Ru3Co2Ni [Cmmm] / PBEsol / ρ_calc 11.23 g/cm3 / mean distance to the closest neighbouring atom 2.536 angstrom / unit-cell parameter a 3.626 angstrom / b lattice parameter 10.89 angstrom / c lattice constant 3.593 angstrom / mean distance between the ruthenium site and the 14 closest atoms 2.705 angstrom
WTiSi₂ [Pmm2, No. 25] / PET-MAD-S 1.6 (machine-learned potential) / formation energy -0.25 eV atom⁻¹
MgZrTa₂O₈ [Cm, No. 8] / PBE / average volume per atom 13.0 Å³ per atom
LiPt [P6̄m2, No. 187] / r²SCAN / average volume per atom 13.8 Å³ per atom; vs measured: volume 13.62 Å³/atom (diffraction)
Cu₂In₅ [I4/mmm, No. 139], under 2 GPa pressure / PBE+D3(BJ) / near-Fermi-level density of states (DOS, window half-width ≈ 0.2 eV) 0.414 states/eV per atom
NbO2Br [P4/mmm] / PBE0@PBE / calculated VBM–CBM gap 3.36 eV
CsCl-type TmCd [Pm-3m] / LDA / average volume per atom 24.0 Å³ per atom; vs measured: volume 24.21 Å³/atom (diffraction)
GeSi₅ [Imm2, No. 44], under uniaxial strain of +3% in the [001] direction / CHGNet 0.3.0 (machine-learned potential) / minimum optical phonon frequency ω_min at the Γ point (imaginary modes negative) 93.73 1/cm
Ca₃Cu₂O₄Cl₂ [I4/mmm, No. 139], under uniaxial strain of +2.4% in the [001] direction / PBEsol / average volume per atom 14.3 Å³ per atom
Au2AgGe [P-6m2] / PBEsol (remark: doubtful) / ρ_calc 12.33 g/cm3 / mean distance to the closest neighbouring atom 2.685 angstrom / unit-cell parameter a 3.965 angstrom / c lattice constant 5.681 angstrom / mean distance between the germanium site and the 6 closest atoms 2.675 angstrom
CdHgZnS3 [Imm2], +2.25% shear strain between [001] and [100] / PBE / mh* (harmonic average over directions) 0.200 m0 / elastic strain energy 0.949 meV per atom / shearing stress (τ) 0.654 GPa
RbAgI₂ [P3̄m1, No. 164] / PBE / average volume per atom 38.8 Å³ per atom